| crystal | symmetry | case | theory | remark | calculated minimum vertical band gap [eV] | experiment |
|---|---|---|---|---|---|---|
| Y4InN5 (010) | No. 71 | t_film = 7.3 Å | optB88-vdW | - | 0.976 | - |
| BaSnS2 (010) | No. 14 | t_film = 11.9 Å | LDA | - | 1.785 | bulk BaSnS2 (monoclinic, P21/c): band gap = 2.4 eV |
| FeAsS | P21/c | (010) surface, 5.6 Å film | r²SCAN | doubtful | 0.661 | bulk FeAsS (P21/c): band gap = 0.78 eV |
| Ga3Te2Se | No. 8 | two-dimensional structure, 2 monolayers | r2SCAN+rVV10 | - | 1.696 | Ga3Te2Se (alloy, C2/m): band gap = 1.78 eV (nanostructure, room-temperature photoluminescence) |
| carbon (111) | No. 227 | d_slab = 6.2 Å, hydrogen termination | MS2 | - | 3.440 | bulk C (Fd-3m): smallest direct gap = 7.3 eV (ultraviolet reflectance with Kramers-Kronig analysis) |
| WSTe | No. 160 | - | LDA | - | 1.370 | - |
| SiO2 | I-4 | (110) surface, 12.5 Å film | PBE0@PBE | - | 6.396 | bulk SiO2 (P42/mnm): optical gap = 8.75 eV (single crystal, 290 K, optical absorption threshold) |
| Al2CTe (11-20) | No. 160 | t_film = 5.4 Å | HSE06 | doubtful: the step to a band edge, which was taken from another method's bands, may not hold here | 0.838 | - |
| dizinc stannate (010) | No. 55 | t_film = 4.9 Å | HSE06@PBE | - | 3.462 | - |
| MgCd2Te3 (11-20) | No. 156 | t_film = 4.6 Å | HSE06 | - | 2.976 | - |
| SnGe2Se2Te (11-20) | No. 156 | t_film = 8.3 Å | HSE06@PBE | - | 1.282 | - |
| hafnium(IV) oxide (101) | No. 137 | t_film = 11.9 Å | HSE06 | - | 5.950 | bulk HfO2 (phase not stated): smallest direct gap = 5.9 eV |
| Si2N2O | Cmc21 | - | SCAN | - | 5.377 | - |
| WMo2S3Se3 | No. 8 | two-dimensional structure, 1 ML | PBE+D3(BJ) | - | 1.652 | - |
| TiSnO4 | No. 119 | - | PBE | - | 2.660 | - |
| Si3H | - | two-dimensional structure, Br substitution at the outermost H sites | PBE0@PBE | - | 2.896 | - |
| phase V disodium sulfate (001) | - | t_film = 9.4 Å | PBE | - | 4.683 | - |
| ordered GaP0.5As0.5 (100) | No. 31 | t_film = 4.0 Å | HSE06@PBE | - | 2.620 | GaP0.5As0.5 (alloy, F-43m): smallest direct gap = 2.04 eV (polycrystal, 1e+17 carriers per cm³, 300 K, electroreflectance) |
| strontium monoxide | - | slab model of the (001) surface, ~13 Å thick, outermost Sr replaced by Cd | HSE03 | - | 2.004 | - |
| MgCd2Zn3O6 (10-10) | No. 157 | t_film = 15.3 Å | r2SCAN+D4 | - | 1.375 | - |
| germanium(IV) oxide (110) | No. 20 | t_film = 13.2 Å | PBE+D3(BJ) | - | 0.696 | bulk GeO2 (rutile, P42/mnm): band gap = 4.68 eV (10 K, optical absorption) |
| anatase-type zirconium(IV) oxide | No. 141 | - | HSE06@PBE | - | 6.146 | ZrO2 (monoclinic, P21/c): smallest direct gap = 5.3 eV (electron energy loss spectroscopy) |
| beta-Sn3N4 | P63/m | (0001) surface, 5.2 Å film | HSE06 | - | 1.133 | bulk Sn3N4 (Fd-3m): band gap = 1.6 eV (powder, soft X-ray absorption and emission spectroscopy) |
| orthorhombic magnesium germanium nitride (100) | No. 33 | t_film = 13.8 Å | HSE03 | - | 2.414 | MgGeN2 (Pna21): band gap = 4.28 eV (film, optical transmittance) |
| Rb5H4Cl | I4/mmm | (001) surface, 9.3 Å film | HSE06@PBE | - | 3.465 | - |
| ThTe2I2 | No. 12 | - | r2SCAN+D3(BJ) | - | 1.111 | - |
| SrAgSF | No. 129 | - | HSE06@PBE | - | 2.307 | - |
| ordered CsCl0.5Br0.5 (10-10) | No. 166 | t_film = 4.4 Å | HSE06@PBE | - | 4.430 | - |
| theta-aluminum(III) oxide (100) | - | t_film = 17.4 Å | r2SCAN+D3(BJ)-ATM | - | 5.513 | bulk Al2O3 (R-3c): band gap = 8.8 eV |
| gallium monosulfide | No. 166 | two-dimensional structure, 3 monolayers | HSE06@PBE | - | 2.728 | GaS (3-layer polytype, R-3m): band gap = 2.55 eV (film, room-temperature photoluminescence) |
| alpha-titanium nitride bromide | No. 59 | - | PBE+D3(BJ) | - | 0.605 | - |
| zinc-blende aluminum monophosphide (110) | No. 216 | t_film = 11.6 Å | HSE06 | - | 2.413 | bulk AlP (cubic, F-43m): smallest direct gap = 3.6 eV (4.2 K, at Γ point) |